{"formula": "CuAl2-type Ta2Ni", "case": "Bi_Ta defect, 1 out of 16", "xc": "r2SCAN", "ΔE_sub [eV]": 1.70}
{"formula": "LaVNiP2", "sg": "No. 119", "xc": "HSE06", "remark": "doubtful: it includes the strain energy of another functional's geometry", "E_f [eV per atom]": -1.19}
{"formula": "SnGeS2Se2", "sg": "P21/m", "case": "sheet, 2 layers", "xc": "EV93", "E_vac − E_VBM [eV]": 5.54}
{"formula": "TiTa3Mo4", "sg": "No. 123", "case": "Zr_Ta defect (site 2 of 3), 1 out of 12", "xc": "r2SCAN", "ΔE_sub [eV]": 0.78}
{"formula": "Cr2O3", "sg": "Immm", "measured": "Cr2O3 (R-3c): ordered moment 2.48 μB (for Cr, spherical neutron polarimetry)", "xc": "TPSS", "remark": "not the ground state", "largest on-site spin moment [μ_B]": 2.827}
{"formula": "BaMg2PtAu (100) surface", "sg": "No. 107", "case": "6.6 Å thick film", "xc": "HSE06", "remark": "doubtful", "D(E) averaged from about 0.2 eV below to about 0.2 eV above EF [states/eV per atom]": 0.230}
{"formula": "Mn2ZrSe4", "sg": "No. 2", "xc": "r2SCAN", "D(E) averaged from about 0.4 eV below to about 0.4 eV above EF [states/eV per atom]": 0.204, "spin polarization near EF [%]": 43.45, "largest on-site spin moment [μ_B]": 4.373}
{"formula": "Ca2AgIn", "sg": "Fm-3m", "xc": "r2SCAN", "calculated electronic band gap [eV]": 0.00}
{"formula": "TaNb3N4", "sg": "No. 38", "case": "v_N^× defect (next to 4 Nb and 2 Ta), 24-atom cell, μi = μi(pure element)", "xc": "rev-vdW-DF2", "remark": "doubtful: it includes the strain energy of another functional's geometry", "formation energy [eV]": 4.89}
{"formula": "HfZrN (11-20) surface", "sg": "No. 156", "case": "4.8 Å thick film", "xc": "HSE06", "work function [eV]": 3.16}
{"formula": "Sc2BiO", "sg": "P4/nmm", "case": "neutral O vacancy, 32-atom cell", "xc": "r2SCAN+D3(BJ)-ATM", "D(E) averaged from about 0.4 eV below to about 0.4 eV above EF [states/eV per atom]": 0.467}
{"formula": "Cd3Hg3S5Te", "sg": "No. 8", "case": "v_S^× defect (site 1 of 3), 36-atom host supercell", "xc": "LDA", "calculated largest gap near EF [eV]": 0.544, "calculated highest occupied to lowest unoccupied eigenvalue gap [eV]": 0.544}